DFT results

Formula	Space group	System	Method	Remark	Average volume per atom [A^3/atom]	experimental value
K2TaBr6	Fm-3m, No. 225	-	r2SCAN meta-GGA	-	31.9	-
AgSc3As2Te2	P-4m2, No. 115	-	r2SCAN meta-GGA	-	28.8	-
CsNaMgPb	Ama2, No. 40	-0.75% uniaxial deformation along [001]	PET-OMat-S (machine-learned potential)	-	42.0	-
Sc4CSeS2	Cmme, No. 67	-	DFT (PBEsol)	-	16.7	-
InGeP	P6_3mc, No. 186	-	BEEF-vdW	doubtful: it relaxed to a cell whose proportions differ from the given one's by over 8%	24.1	-
Sc3In	Pm-3m	-	optPBE-vdW	-	23.1	Sc3In (P63/mmc): volume = 23.13 Å³/atom (diffraction)
Y2Ru3Cu	R-3m	-	PET-MAD-S 1.6 (machine-learned potential)	-	17.4	-
Ti4NiAg	P4/mmm, No. 123	ε_biax = +1% in the (110) plane	r2SCAN meta-GGA	-	15.9	-
Mn4C	Pm-3m, No. 221	-	SevenNet-l3i5 (machine-learned potential)	-	10.7	-
LiSb3O8	P2_1/c, No. 14	-	DFT (PBEsol)	-	11.2	-
HfFe2Al	P4/mmm, No. 123	P4/mmm configuration, 33% heteroatomic pairs	PET-OMat-S (machine-learned potential)	-	13.7	-
Cu3Pb	R-3m, No. 166	-	PET-OMat-S (machine-learned potential)	-	15.9	-
NbV3Mo2Si2	Pmm2, No. 25	-	MACE-MPA-0 (machine-learned potential)	-	14.4	-
FeCo5Al4	P4/mmm, No. 123	-	PET-OMat-S (machine-learned potential)	-	11.6	-
K3Na2AuO2Te	P-4m2, No. 115	-	HSE06 hybrid DFT	-	27.0	-
Ga7N3P3As	Imm2, No. 44	-	PET-OMAD-S (machine-learned potential)	-	16.2	-
kesterite-type copper cadmium tin selenide	-	-	PET-MAD-S 1.6 (machine-learned potential)	-	24.6	Cu2CdSnSe4 (I-42m): volume = 24.26 Å³/atom (diffraction)
BeHg3Te4	I-42m, No. 121	-	r2SCAN meta-GGA	-	31.7	-
MnRu5Al4	P4/mmm	-	DFT (PBEsol)	-	13.1	-
HgZn4S2Te3	R3m, No. 160	ε_biax = +1% in the (0001) plane	Stillinger-Weber (force field)	-	26.0	-
Ta3TiW2C3	P3m1, No. 156	-	BEEF-vdW	-	13.3	-
ScPd2Ga4	R-3m	-	MACE-MPA-0 (machine-learned potential)	-	17.2	-
CrTl	Fd-3m, No. 227	-	r2SCAN+rVV10	-	21.2	-
Ti2Ta5	I4/mmm, No. 139	-	DFT (PBEsol)	-	17.3	-